- cubic titanium monoselenide (space group Pm3̄m): r2SCAN volume 16 Å³ per atom [measured: TiSe (P63/mmc): volume 17.06 Å³/atom (diffraction)]
- orthorhombic AuCu₄Li₅ (space group Cmmm): LDA energy of formation -0.1 eV per atom
- CaCu2Si (space group R-3m): optB86b-vdW volume 18 Å³ per atom
- tetragonal AlAs₅Ga₂In₂ (space group I4̄m2): rev-vdW-DF2 volume 26 Å³ per atom
- hexagonal CsCuS (space group P6₃/mmc): r2SCAN volume 25 Å³ per atom
- orthorhombic strontium molybdate (space group Cmcm): HSE06 calculated band gap 5.4 eV
- Ag2HgGeS2Se2 (space group Fmm2): HSE06 (remark: doubtful: it includes the strain energy of another functional's geometry) energy of formation -0.3 eV per atom
- orthorhombic AlB₂N₃ (space group Cmc2₁), at 12 GPa: r2SCAN lattice constant a 2.687 Å, lattice constant b 14.49 Å, lattice constant c 4.289 Å, density 3.603 g/cm³, mean distance to the nearest neighbour 1.594 Å, shortest distance from B to its first shell of neighbours 1.544 Å
- CaPdAuGa2 (space group I-4m2): PBEsol calculated band gap 0.0 eV
- cubic CrRuTa₂ (space group Fm3̄m): LDA volume 15 Å³ per atom
- tetragonal BaFe₂Sb₂ (space group I4/mmm): HSE06 (remark: not the ground state; doubtful: it includes the strain energy of another functional's geometry) energy of formation -0.3 eV per atom
- monoclinic Ge₄S₃Se₂Sn₂Te (space group Cm): r2SCAN (remark: doubtful: it relaxed to a cell whose proportions differ from the given one's by over 8%) energy of formation -0.2 eV per atom
- monoclinic SSc₄Se₃Te₂ (space group C2), +1% biaxial strain in the (010) plane: HSE06 volume 27 Å³ per atom
- cubic ordered Ta₀.₅Nb₀.₅ (space group Fd3̄m): TM volume 18 Å³ per atom
- monoclinic iodine monobromide (space group P2₁/c): rVV10 (remark: without LO-TO splitting) top optical phonon 200 cm⁻¹
- trigonal Hf₂N₃Y (space group P3̄m1), +1% uniaxial strain along [0001]: PBEsol lowest optical phonon at the zone centre (negative if imaginary) 101.8 cm⁻¹
- tetragonal AlHf₄Pb (space group I422): LDA (remark: without LO-TO splitting) top optical phonon 381 cm⁻¹
- tetragonal Ba₃Ga₂O₆ (space group I4/mmm), on the lattice of Sr3Ga2O6: PBEsol lowest optical phonon at the zone centre (negative if imaginary) 69.30 cm⁻¹
- RbLiZnSe2 (space group I-4m2): SevenNet-0 (machine-learned potential) volume 25 Å³ per atom
- rhombohedral CoNi₂Pd (space group R3m), -1.2% biaxial strain in the (0001) plane: r2SCAN (remark: without LO-TO splitting) top optical phonon 297 cm⁻¹
- triclinic Hg₂MnS₂Se₂Zn (space group P1), +3% biaxial strain in the (001) plane, other dimensions held: HSE06 calculated band gap 1.2 eV
- monoclinic CdPbSn₂Te₄ (space group P2/m): PET-OMAD-S (machine-learned potential) lowest optical phonon at the zone centre (negative if imaginary) 23.58 cm⁻¹
- orthorhombic Pd₂V (space group Immm), -2.4% uniaxial strain along [001], other dimensions held: mBEEF calculated band gap 0.0 eV
- tetragonal InNi₃ (space group I4/mmm): AM05 energy of formation 0.0 eV per atom [measured: InNi3 (P63/mmc): formation enthalpy -47.1 kJ/mol (at 298 K)]
- triclinic AgO₄Se (space group P1̄): PBEsol (remark: without LO-TO splitting) top optical phonon 812 cm⁻¹
- hexagonal C₂PSbSc₄ (space group P6̄m2): PBEsol volume 16 Å³ per atom
- Al2BP2As (space group P3m1), -0.5% biaxial strain in the (10-10) plane: r2SCAN lowest optical phonon at the zone centre (negative if imaginary) 95.71 cm⁻¹, mean lattice thermal conductivity at 300 K 46.88 W/(m K), lattice thermal conductivity across the c axis at 300 K 50.47 W/(m K), lattice thermal conductivity along the c axis at 300 K 39.71 W/(m K), mean lattice thermal conductivity at 300 K with a single isotope of each element 47.23 W/(m K)
- cubic magnesium telluride (space group Fm3̄m): PBEsol highest zone-centre vibration of the computed cell 179.4 cm⁻¹
- rhombohedral Ru₃Si₄W (space group R3), on the lattice of WRu3Ge4: HSE06 calculated band gap 0.0 eV
- hexagonal Pt₂Si₃ (space group P6₃/mmc): rMS-RPBEl volume 16 Å³ per atom
- orthorhombic AlGa₂PSb₂ (space group Imm2): LAK (remark: doubtful: it includes the strain energy of another functional's geometry) energy of formation -0.3 eV per atom
- orthorhombic AgBr₃Fr₄ (space group Cmmm): r2SCAN (remark: doubtful) hole mass (harmonic mean over directions) 1.668 m_e